{"formula": "Ca2Hg3Si", "sg": "R-3m", "xc": "PBE+D3(BJ)", "volume [Å^3/atom]": 23.2}
{"formula": "low-temperature Li3AsO4", "case": "biaxial ε∥ = +0.5%, (001) plane", "xc": "HSE06@PBE", "theoretical Eg [eV]": 6.03}
{"formula": "Ge2Bi2Te5", "sg": "Cm, No. 8", "case": "biaxial ε∥ = +1%, (010) plane", "xc": "optB88-vdW", "E(ε) − E(0) [meV atom⁻¹]": 1.238, "average of the two in-plane principal stresses (tension taken as positive) [GPa]": 0.556}
{"formula": "Nb2O5", "sg": "Pmm2, No. 25", "xc": "DFT (PBEsol)", "orientationally averaged effective hole mass (harmonic average) [mₑ]": 1.900}
{"formula": "NaLaTi2O6", "sg": "P4/mmm", "xc": "LAK", "average electron effective mass [mₑ]": 0.71}
{"formula": "KZnSb", "sg": "P6_3mc, No. 186", "experiment": "KZnSb (P63/mmc): volume = 31.24 Å³/atom (diffraction)", "xc": "DFT (PBEsol)", "volume [Å^3/atom]": 34.4}
{"formula": "Ta3VO10", "sg": "Pm, No. 6", "case": "keeping the Ta3NbO10 lattice", "xc": "TPSS", "remark": "doubtful", "average electron effective mass [mₑ]": 0.94}
{"formula": "alpha-Ga2O3", "sg": "R-3c, No. 167", "case": "-1.2% uniaxial strain parallel to [0001]", "experiment": "unstrained Ga2O3 (α (corundum), R-3c): smallest direct gap = 5.3 eV", "xc": "HSE06@PBE", "theoretical Eg^dir [eV]": 4.141}
{"formula": "BeIBr", "sg": "Ima2", "case": "-2.4% biaxial strain in the (001) plane", "xc": "PBE+D3(BJ)", "volume [Å^3/atom]": 29.5}
{"formula": "ordered Zr0.5Ti0.5N", "sg": "R-3m, No. 166", "case": "ε_biax = +3% in the (0001) plane, all other strains zero", "xc": "DFT (PBEsol)", "average DOS within approximately ±0.2 eV of the Fermi level [states/eV per atom]": 0.386, "E(ε) − E(0) [meV atom⁻¹]": 34.42, "average of the two in-plane principal stresses (tension taken as positive) [GPa]": 16.55}
{"formula": "TiHfCN", "sg": "R3m, No. 160", "case": "+3% uniaxial strain parallel to [0001]", "xc": "DFT (PBEsol)", "theoretical Eg [eV]": 0.00}
{"formula": "β-SnSe", "sg": "Cmcm, No. 63", "xc": "r2SCAN meta-GGA", "average electron effective mass [mₑ]": 0.20}
{"formula": "face-centered cubic Pd", "experiment": "shear modulus = 43 GPa (polycrystal), Young's modulus = 115 GPa (fcc, 293 K, static), C11 = 234.1 GPa (0 K, low-temperature limit), C12 = 174.15 GPa (single crystal, 220 K)", "xc": "DFT (PBE)", "average DOS within approximately ±0.2 eV of the Fermi level [states/eV per atom]": 2.230, "average band velocity magnitude at EF [10⁵ m/s]": 2.753, "Voigt–Reuss–Hill shear modulus [GPa]": 43.19, "isotropic Young's modulus in the Voigt–Reuss–Hill (VRH) scheme [GPa]": 119.3, "C11 [GPa]": 200.1, "C12 [GPa]": 151.7}
{"formula": "3C-GeC", "case": "biaxial ε∥ = +2%, (001) plane", "xc": "DFT-LDA", "volume [Å^3/atom]": 12.2}
{"formula": "CuCrAsI", "sg": "R3m, No. 160", "case": "ε_biax = +3% in the (0001) plane, all other strains zero", "xc": "DFT (PBE)", "avg. NN distance rNN [Å]": 2.481, "smallest first-neighbour distance of iodine [Å]": 2.714, "longest I bond length in the first coordination shell [Å]": 2.714}
{"formula": "SiGe", "sg": "Imm2", "case": "-1.5% biaxial strain in the (001) plane, other dimensions held", "xc": "DFT (PBE)", "E(ε) − E(0) [meV atom⁻¹]": 5.720, "average of the two in-plane principal stresses (tension taken as positive) [GPa]": -2.682}
{"formula": "ordered Cd0.8Hg0.2S", "sg": "I-4, No. 82", "xc": "DFT (PBEsol)", "C13 [GPa]": 54.86, "C33 [GPa]": 73.81, "C44 [GPa]": 25.89}
{"formula": "Hf2TiO6", "sg": "P-3m1", "case": "on the lattice of Hf2ZrO6", "xc": "PW91", "orientationally averaged effective hole mass (harmonic average) [mₑ]": 0.708}
{"formula": "ordered YSc1.5In0.5N3", "sg": "Cm, No. 8", "case": "biaxial ε∥ = -2.4%, (001) plane", "xc": "DFT (PBE)", "unit-cell parameter a [Å]": 14.11, "cell parameter along the b axis [Å]": 3.236, "c-axis length [Å]": 6.709, "density [g/cm3]": 5.691, "avg. NN distance rNN [Å]": 2.254, "smallest first-neighbour distance of scandium [Å]": 2.228}
{"formula": "TiO2", "sg": "P4_2/nmc, No. 137", "case": "keeping the HfO2 lattice", "experiment": "TiO2 (TiO2(B)): band gap = 3.0 eV (n-type)", "xc": "HSE06 hybrid DFT", "theoretical Eg [eV]": 3.17}
{"formula": "BAlAsBi", "sg": "P3m1, No. 156", "xc": "DFT-LDA", "lowest zone-center optical phonon frequency (negative if imaginary) [cm⁻¹]": 51.58}
{"formula": "CuS", "sg": "P4_2/mmc, No. 131", "case": "+1.6% uniaxial strain parallel to [100]", "xc": "optB88-vdW", "theoretical Eg [eV]": 0.00}
{"formula": "Sb2O3", "sg": "Pccn", "case": "+4.5% biaxial strain in the (001) plane", "experiment": "unstrained Sb2O3 (Pccn): volume = 16.56 Å³/atom (diffraction)", "xc": "MACE-MPA-0 (machine-learned potential)", "volume [Å^3/atom]": 20.5}
{"formula": "K3VO4", "sg": "I-42m, No. 121", "xc": "HSE06+D3(BJ)", "theoretical Eg [eV]": 5.19}
{"formula": "Pd5NiGeSi2", "sg": "Amm2, No. 38", "xc": "PET-OMat-S (machine-learned potential)", "remark": "without LO-TO splitting", "highest phonon wavenumber at q = 0 (without LO–TO splitting) [cm⁻¹]": 362}
{"formula": "HfSn2S5Se", "case": "sheet, -0.75% biaxial strain in its plane", "xc": "SCAN", "remark": "doubtful", "ionization energy [eV]": 6.61}
{"formula": "Li4AgCuBi2", "sg": "R3m, No. 160", "xc": "PBEsol+D3(BJ)", "average DOS within approximately ±0.2 eV of the Fermi level [states/eV per atom]": 0.061}
{"formula": "Cu4HfS4", "sg": "I-42m, No. 121", "xc": "DFT (PBE)", "density [g/cm3]": 5.548, "avg. NN distance rNN [Å]": 2.353, "unit-cell parameter a [Å]": 5.565, "c-axis length [Å]": 10.84, "average distance from the Cu site to its first coordination shell [Å]": 2.435}
{"formula": "ScCr2Ge2", "sg": "P2/c, No. 13", "xc": "DFT (PBE)", "magnetic moment [μ_B/atom]": 0.00}
{"formula": "hexagonal close-packed Ti", "case": "+2.25% strain along the [0001] axis, no transverse cell relaxation", "xc": "PET-OMAD-S (machine-learned potential)", "lowest zone-center optical phonon frequency (negative if imaginary) [cm⁻¹]": 125.6}
{"formula": "TiSi2", "sg": "Fm-3m, No. 225", "xc": "vdW-DF-cx", "lowest zone-center optical phonon frequency (negative if imaginary) [cm⁻¹]": 210.2}
{"formula": "Li2SbVO6", "sg": "R-3, No. 148", "xc": "HSE06 hybrid DFT", "theoretical Eg^dir [eV]": 3.236}